Calculated properties

Q: What does r2SCAN meta-GGA give for interstitial Ag in MgTa2N4 (Cmcm)?
A: The volume change on inserting one Ag atom is 106.4 Å3 and the change in total magnetization of the cell upon insertion of one Ag atom is 1 μ_B.

Task: estimate the r2SCAN meta-GGA result for the Cd₃Zn₂TeSe₄ (100) surface (Imm2, No. 44).
Answer: E_surf 0.3 J/m^2

Q: What does HSEsol give for PbMg₈Hg₃Se₁₂ (P1, No. 1)?
A: The volume per atom is 27 Å³ per atom.

Task: estimate the HSEsol result for Cs₇KPd₄I₂₄ (I4̄2m, No. 121).
Answer: calculated energy gap 1.4 eV

Task: estimate the the study of a defect (r2SCAN+rVV10, against HSE06's band edges) result for copper incorporated on the magnesium sublattice in Mg₃Se₂S (Cc, No. 9).
Answer: defect formation energy E_f (EF at midgap, most favorable chemical potentials) 0.71 eV

Q: What does r2SCAN meta-GGA give for double perovskite LiLa₂TaO₆?
A: The formation energy is -3.4 eV per atom.

Q: What does r2SCAN+rVV10 give for Sr₂AlSbO₆ (Fm3̄m, No. 225)?
A: The compression modulus is 182 GPa.

Q: What does HSE06 hybrid DFT give for Tm₂MgTiO₆ (P2₁/c, No. 14) (remark: 4f levels left out)?
A: The calculated energy gap is 5.0 eV.

Task: estimate the r2SCAN meta-GGA result for Mg₃PaN₄ (P2/c, No. 13).
Answer: elastic shear modulus 76 GPa and Young modulus 195 GPa

Task: estimate the RPA, on RPBE's structures result for the AgSb₂As (001) surface (P4mm, No. 99).
Answer: RPA adsorption energy of OH 0.41 eV

Task: estimate the r2SCAN+U result for Sr₇MgW₁₆O₄₈ (C2/m, No. 12).
Answer: mass density 7.25 g cm⁻³ and formation energy with respect to competing phases 89 meV/atom

Q: What does r2SCAN meta-GGA give for SrNi₂Zn (Pmma, No. 51)?
A: The formation energy is -0.2 eV per atom.

Q: What does RPBE give for the BaAg₂Ge₂ (103) surface (I4/mmm, No. 139) (remark: on (103), next to Ag, Ba and Ge)?
A: The dissociation barrier of adsorbed N₂ (RPBE) is 3.21 eV, the Ea(N₂(g) dissociative adsorption, RPBE) is 3.12 eV, the E_ads(dissociated N₂, adjacent fragments, RPBE) is 2.40 eV and the DFT-RPBE transition state energy for dissociative chemisorption of N₂ is 3.121 eV.

Q: What does r2SCAN meta-GGA give for monoclinic wolframite scandium orthoniobate?
A: The high-frequency dielectric constant is 4.98, the lowest optical phonon frequency at Γ is 140 cm^-1 and the top of the phonon spectrum at Γ with the LO–TO correction applied is 850 cm^-1.

Task: estimate the HSEsol result for Mg₈Hg₈Zn₁₅SnSe₃₂ (P4̄, No. 81).
Answer: calculated band gap including spin-orbit coupling 0.89 eV, mass density 5.64 g cm⁻³ and formation energy with respect to competing phases 40 meV/atom

Task: estimate the r2SCAN meta-GGA result for BaCa₂Sn₂O₇ (Cmc2₁, No. 36).
Answer: volume per atom 14 Å³ per atom

Task: estimate the r2SCAN+rVV10 result for the fcc cadmium metal (100) surface.
Answer: electron work function 4.3 eV
When Cd (A3, P63/mmc) is measured, the work function is 4.1 eV.

Task: estimate the the study of doping limits (r2SCAN+rVV10, against HSE06's band edges) result for GeSb₄Se₇ (P3̄m1, No. 164).
Answer: E_CBM − E_pin for n-type doping 0.32 eV, p-type Fermi-level pinning energy above the valence-band maximum 0.03 eV and lesser of the p-type doping limit above EV and the n-type doping limit below EC 0.03 eV

Q: What does r2SCAN meta-GGA give for the Ga₂BiAs (102) surface (I4̄2d, No. 122) (remark: on (102), next to As and Ga)?
A: The r2SCAN E_act for surface dissociation of H₂ (gas-phase initial state) is 0.966 eV, the r²SCAN co-adsorption energy of adjacent H₂ fragments is -0.06 eV and the TS energy for H₂ bond scission calculated with the r2SCAN meta-GGA is 0.97 eV.

Q: What does HSE06 hybrid DFT give for CuC₄NH₃I (P1̄, No. 2)?
A: The calculated direct band gap is 1.94 eV and the calculated band gap including spin-orbit coupling is 1.82 eV.
Measurements on it find an optical gap of 2.28 eV (powder, diffuse reflectance) and a band gap of 2.28 eV (powder, diffuse reflectance).

Q: What does HSE06 hybrid DFT give for SrFeIrO6 (P312)?
A: The formation energy is -1.3 eV per atom.

Task: estimate the r2SCAN meta-GGA result for LiIr (P6̄m2, No. 187).
Answer: volume per atom 13 Å³ per atom
In the lab, it shows a volume of 13.36 Å³/atom (diffraction).

Task: estimate the DFT (PBEsol) result for the (001) surface of Zr5N2 (C2/c).
Answer: electron work function 3.0 eV

Q: What does r2SCAN meta-GGA give for α-quartz GeO2 (P3221)?
A: The elastic shear modulus is 27 GPa and the Young modulus is 67 GPa.
Experiment gives GeO2 (amorphous) a Young's modulus of 43.1 GPa. Experiment gives GeO2 (amorphous, vitreous) a shear modulus of 18.9 GPa (77 K).

Q: What does DFT-LDA give for Ti₂MoPb (P4/mmm, No. 123)?
A: The compression modulus is 149 GPa.

Q: What does HSE06 hybrid DFT give for chalcopyrite-type NaPN₂?
A: The calculated direct band gap is 6.36 eV.

Task: estimate the optB86b-vdW result for Si2Te (Pmmn).
Answer: net magnetization 0.0 Bohr magnetons per atom

Q: What does r2SCAN meta-GGA give for cesium stannate (Cmcm, No. 63)?
A: The volume per atom is 21 Å³ per atom.

Task: estimate the r2SCAN meta-GGA result for Cd2P2O7 (C2/c).
Answer: mass density 4.84 g cm⁻³, formation energy with respect to competing phases -26 meV/atom and atomization energy per atom 4.74 eV per atom
In the lab, Cd2P2O7 (P-1) shows a density of 4.97 g/cm³.

Task: estimate the HSE06 hybrid DFT result for Cd(C₆H₄N₅)₂·2H₂O (P2₁/c, No. 14).
Answer: calculated direct band gap 4.37 eV

Task: estimate the a learned potential, on slabs that it relaxed and DFT didn't result for ZnZrNb2O8 (P2/c).
Answer: weighted surface energy ⟨γ⟩ from the Wulff construction (slabs optimised with an ML potential, not with DFT) 1.10 J/m^2, percentage area of the dominant form in the equilibrium habit, from slabs optimised with a machine-learned interatomic potential and not DFT 33 %, flatness of the equilibrium crystal shape from slabs relaxed with a machine-learning potential rather than DFT 1.12, elongation of the equilibrium crystal shape from slabs relaxed with a machine-learned potential rather than DFT 1.31 and equilibrium morphology sphericity (slabs optimised by ML potential, not by DFT) 0.904

Task: estimate the r2SCAN meta-GGA result for Zr₄₈TiSi₁₅ (P1, No. 1).
Answer: elastic shear modulus 56 GPa and Young modulus 145 GPa